| compound | space group | system | theory | remark | net magnetic moment μ [μ_B/atom] | lab value |
|---|---|---|---|---|---|---|
| Cu4MnS5 | I-4 | - | PBEsol | - | 0.10 | - |
| GaIrFeTi(110) surface | F-43m | 6.3 Å film | vdW-DF2 | - | 0.28 | - |
| Ni2Ba3O6 | I4/mmm | - | HSE06 | - | 0.18 | - |
| Co2Mo2W(110) surface | I4mm | 8.8 Å film | r2SCAN | - | 0.35 | - |
| Co2Fe2Mn3(11-20) surface | R3m | 4.8 Å film | PBEsol | doubtful | 0.38 | - |
| GaCu2Mn(110) surface | Fm-3m | 8.3 Å film | r2SCAN | - | 1.03 | - |
| FeLa3C3(001) surface | Cmcm | 13.6 Å film | HSE03 | - | 0.28 | - |
| MoRbPO5Cl(100) surface | P4/nmm | 9.7 Å film | r2SCAN | - | 0.11 | - |
| MnSnSb2O8 | Cmmm | (010) surface, 6.8 Å film | PBEsol | not the ground state | 0.39 | - |
| Sc3URe8 | P3m1 | - | HSE06 | - | 0.18 | - |
| Cr6W7(10-11) surface | R-3m | 4.1 Å film | r2SCAN | - | 0.94 | - |
| ZnCoIr2(100) surface | I-4m2 | 3.7 Å film | PBEsol+SOC | - | 0.31 | - |
| L10 NiFe | - | - | HSE06 | - | 1.80 | Fe0.5Ni0.5 (alloy, Fm-3m): saturation moment per atom 1.65 μB (magnetisation) |
| NiRh3(111) surface | Pm-3m | 8.6 Å film | HSE06 | doubtful: the cells may be in different spin or electronic states, so their differences needn't come from the stated change | 0.74 | - |
| Heusler InPd2Dy | - | - | PBEsol | - | 1.21 | - |
| rock-salt thulium monosulfide | - | - | r2SCAN | - | 0.61 | - |
| iron(II) carbodiimide(11-20) surface | P6_3/mmc | 4.6 Å film | PBEsol | not the ground state | 0.89 | - |
| Fe2Ge | - | (110) film, about 11 Å thick, with Co for the outermost Fe | HSE06 | - | 1.57 | - |
| Ni4Pd3Co(100) surface | I4/mmm | 3.7 Å film | HSE06 | doubtful: the cells may be in different spin or electronic states, so their differences needn't come from the stated change | 0.84 | - |
| NiPt2(001) surface | I4/mmm | 22.0 Å film | HSE06 | - | 0.58 | - |
| NiCo5 | P-62m | - | r2SCAN | - | 1.58 | - |
| Co2Pt | - | (110) film, about 7 Å thick ({100} on the underlying cubic axes) | PBEsol | - | 1.33 | - |
| AgPd6Fe2 | - | (001)-oriented slab, about 8 Å thick (on the ordered crystal's own axes), with Mn for the outermost Fe | r2SCAN | - | 1.14 | - |
| Fe4YGe2 | - | (100)-oriented slab, about 7 Å thick, with Pb for the outermost Ge | BEEF-vdW | - | 0.85 | - |